Calculated properties

Task: estimate the PET-OMat-S (machine-learned potential) result for Mo3Ru6Co (space group P3m1).
Answer: elastic stiffness c11 395.0 GPa, elastic stiffness c12 203.5 GPa, elastic stiffness c13 151.1 GPa, elastic stiffness c33 442.8 GPa and elastic stiffness c44 -76.19 GPa

Task: estimate the PBE+U result for Mn₄CrSbO₈ (space group C2).
Answer: cell parameter a 10.85 Å, unit-cell edge length b 6.214 Å, cell parameter along the c axis 6.229 Å and lattice parameter β (conventional cell) 123.3 deg

Q: What does LDA give for HfTiOs₂As₂ (hafnium titanium osmium arsenide) (space group Amm2) (-1% (100) biaxial strain)?
A: The total energy per atom referenced to zero strain is 3.900 meV atom⁻¹ and the average in-plane stress (tensile positive) is -4.041 GPa.

Task: estimate the rev-vdW-DF2 result for intermetallic PtAl₂ (space group P4/mmm).
Answer: theoretical band gap 0.00 eV
When PtAl2 (Fm-3m) is measured, the band gap is 0 eV (a metal, no gap).

Task: estimate the PBEsol result for Co2Ga (space group Cmmm).
Answer: ρ_calc 9.186 g/cm3, average nearest-neighbor distance 2.350 Å, cell parameter a 3.918 Å, unit-cell edge length b 6.826 Å, cell parameter along the c axis 2.535 Å and average Co-site bond length (11 nearest neighbors) 2.497 Å

Q: What does r²SCAN give for intermetallic Th₂Fe₁₇ (space group R3̄m) (remark: doubtful: it includes the strain energy of another functional's geometry)?
A: The formation energy from the elements is 0.09 eV per atom.

Task: estimate the HSE06@PBE result for SnSi₇C₈ (space group P3m1) (uniaxially strained by +1.5% along [112̄0]).
Answer: theoretical min. direct gap 3.257 eV

Q: What does PBE+D3(BJ) give for alpha-quartz SiO₂ (space group P3₁21)?
A: The formation energy from the elements is -2.69 eV per atom.
As measured, SiO2 (P3121) has a formation enthalpy of -910.94 kJ/mol (alpha quartz).

Task: estimate the PET-OMAD-S (machine-learned potential) result for Cs₃BiSbBr₉ (space group P3m1) (uniaxially strained by -1.2% along [11̄00]).
Answer: total energy per atom referenced to zero strain 0.218 meV atom⁻¹ and uniaxial stress (+ tensile, − compressive) -0.167 GPa

Task: estimate the GFN1-xTB (tight binding) result for HfTi3O8 (space group C222).
Answer: average volume per atom 10.7 A^3/atom

Q: What does LDA give for an ultrathin sheet of Sn₂ZrS₆ (tin zirconium sulfide) (in the Sn₂GeS₆ lattice)?
A: The theoretical min. direct gap is 1.036 eV.

Q: What does CHGNet 0.3.0 (machine-learned potential) give for Ti₃C₂Si (space group P6₃/mmc) (-0.8% (0001) biaxial strain)?
A: The average volume per atom is 12.0 A^3/atom.
Experiment gives unstrained Ti3C2Si (P63/mmc) a volume of 11.96 Å³/atom (diffraction).

Task: estimate the PBE result for SnWTe8 (space group P422).
Answer: theoretical band gap 0.00 eV

Task: estimate the PBEsol result for Ti₂Pt₂AlP (titanium platinum aluminum phosphide) (space group R3m).
Answer: electron effective mass 0.55 m_e

Task: estimate the LDA result for SbGaSe₂Te (space group C2/m) ((100) plane strained biaxially by +3%, remaining dimensions unchanged) (remark: doubtful).
Answer: DOS within ~0.2 eV of EF 0.290 states/eV per atom

Q: What does r²SCAN give for intermetallic MnNi (space group Amm2) (uniaxially strained by +1% along [010])?
A: The largest on-site spin moment is 3.276 μ_B.

Q: What does PBE give for Pt₂Ni₂GeSi₃ (space group P4mm) (+1% (001) biaxial strain)?
A: The average volume per atom is 14.0 A^3/atom.

Q: What does LDA give for Si₂GeSn (space group Pmm2)?
A: The cell parameter a is 4.023 Å, the unit-cell edge length b is 4.049 Å, the cell parameter along the c axis is 5.737 Å, the ρ_calc is 4.398 g/cm3, the average nearest-neighbor distance is 2.431 Å and the shortest Si–neighbor distance in the first coordination shell is 2.382 Å.

Q: What does PET-OMAD-S (machine-learned potential) give for Cs3Rb2Br2I3 (space group I4/mmm)?
A: The frequency of the lowest Γ-point optical mode (negative values denote imaginary frequencies) is 12.25 cm⁻¹.

Q: What does revPBE give for BaCaNb₂O₆ (barium calcium niobium oxide) (space group P4/mmm) (-1.5% (110) biaxial strain)?
A: The DOS within ~0.2 eV of EF is 0.237 states/eV per atom.

Task: estimate the r²SCAN result for SnSi7 (space group Amm2).
Answer: frequency of the lowest Γ-point optical mode (negative values denote imaginary frequencies) 69.53 cm⁻¹

Task: estimate the GW (G₀W₀@PBE) result for LaTaO₄ (lanthanum tantalum oxide) (space group P4̄m2).
Answer: theoretical band gap 3.15 eV

Task: estimate the PBEsol result for Cd₂MnSeTe₂ (space group Imm2) (-3% (001) biaxial strain).
Answer: largest on-site spin moment 4.230 μ_B, total energy per atom referenced to zero strain 7.581 meV atom⁻¹ and average in-plane stress (tensile positive) -1.336 GPa

Task: estimate the PBEsol result for CrRuAs₂ (chromium ruthenium arsenide) (space group Pmc2₁) (in the CrFeAs₂ lattice).
Answer: average nearest-neighbor distance 2.375 Å and average Ru-site bond length (6 nearest neighbors) 2.457 Å